ordered Ga$_{0.25}$Al$_{0.75}$N (Cm), (11-1) slab by r2SCAN+rVV10 → surface energy 2.49 J/m2
thallium gold sulfide TlAuS$_{2}$ (P4$_{2}$/m) by HSE06+D3 → formation energy 0.01 eV/atom
Be4PaN4 (P4/nbm), neutral N vacancy, N-rich by r2SCAN → formation energy 4.24 eV
zirconium nitride Zr$_{7}$N$_{8}$ (R-3m) by r2SCAN → density 6.79 g/cm³, energy above competing phases 71 meV/atom, cohesive energy 7.02 eV/atom, states at Fermi level 0.23 per eV per atom
ordered Sn$_{0.75}$Si$_{0.25}$Se (Pmc2$_{1}$) by HSE06 → theoretical least direct gap 1.29 eV, theoretical band gap with spin-orbit coupling 0.93 eV
ordered InSb$_{0.5}$As$_{0.5}$ (P2$_{1}$2$_{1}$2$_{1}$) by r2SCAN+rVV10 → theoretical least direct gap 0.23 eV [experiment: InSb0.5As0.5 (alloy, zinc blende, F-43m): band gap 0.11 eV (film, 5 K, magneto-infrared transmission)]
Mo$_{3}$Ge$_{2}$Si$_{4}$ (P4/nmm) by r2SCAN → shear modulus 145 GPa, Young's modulus 347 GPa
Co$_{10}$Ni$_{2}$BP$_{11}$ (Pm) by PBEsol → formation energy -0.64 eV/atom
Mg$_{6}$Sb$_{2}$Te$_{3}$ (Imm2), (512) slab by r2SCAN+rVV10 → surface energy 0.53 J/m2
yttrium thorium tin selenide Y$_{2}$Th$_{4}$SnSe$_{12}$ (Pm) by r2SCAN+rVV10 → energy of a vacancy of Se in a face 2.51 eV
ZrCo$_{7}$Ga$_{16}$ intermetallic (I4/mmm) by r2SCAN → density 7.08 g/cm³, energy above competing phases 106 meV/atom, cohesive energy 3.67 eV/atom, states at Fermi level 0.40 per eV per atom
Ni4CdGa3Pb (P4/nmm) by PBEsol → bulk modulus 114 GPa